DFT results

Calculations on Ag₂In₂Te₃S (space group C2) with evGW0@PBEsol yield a theoretical smallest direct gap of 0.764 eV. With r²SCAN, we obtain for GeSc2Te4 (space group I-4) a hole mass (harmonic mean over directions) of 0.677 m_e. Calculations on CuAu-ordered InGaP₂ with r²SCAN yield a volume of 22.9 Å³ per atom. Calculations on C₃H₃N₃S₃ (space group P1̄) with r²SCAN+D3(BJ) (remark: without LO-TO splitting) yield a top optical phonon of 3364 cm⁻¹. With r²SCAN, we obtain for Ni3CuO (space group Pm-3m) a density of states within about 0.2 eV of the Fermi level of 0.843 states/eV per atom, a shear modulus (Hill average) of 46.98 GPa, a Young's modulus (Hill average) of 130.5 GPa, an elastic constant C11 of 330.9 GPa, an elastic constant C12 of 127.9 GPa and an elastic constant C44 of 26.41 GPa. Calculations on Co₄N₃ (space group I4/mmm) with SevenNet-l3i5 (machine-learned potential) (remark: without LO-TO splitting) yield a top optical phonon of 360 cm⁻¹. Calculations on YNiGeSi (space group Cmcm) with r²SCAN yield a density of states within about 0.2 eV of the Fermi level of 0.338 states/eV per atom. With HSE06+BSE, we obtain for CdI2-type HfS₂ (-1% axial strain in the [0001] direction) a binding energy of the lowest direct exciton of 0.264 eV and an energy of the lowest bright exciton of 2.480 eV. With r²SCAN, we obtain for KCu₄S₃ (space group P4/mmm) (-1% isotropic strain within the (001) plane) a theoretical band gap of 0.00 eV. Experiment gives unstrained KCu4S3 (P4/mmm) a band gap of 0 eV (metallic, no gap). With GW (G0W0@r²SCAN), we obtain for SiGe (space group P6̄m2) (-0.75% isotropic strain within the (101̄0) plane) a theoretical band gap of 0.96 eV. As measured, Si0.5Ge0.5 (alloy, amorphous) has an optical gap of 1.43 eV (film, hydrogenated a-Si,Ge:H, about 50 at.% Ge, magnetron sputtered, Tauc plot). Calculations on MgNiGaO4 (space group Imma) (-0.5% biaxial strain in the (100) plane) with r²SCAN yield a longest distance from Mg to its first shell of neighbours of 2.026 Å and a strain normal to the (100) plane of 0.390 %. Calculations on Os₉O₁₀ (space group P1̄) (fixed Fe₉O₁₀ cell) with vdW-DF-C09 yield a density of states within about 0.4 eV of the Fermi level of 0.543 states/eV per atom.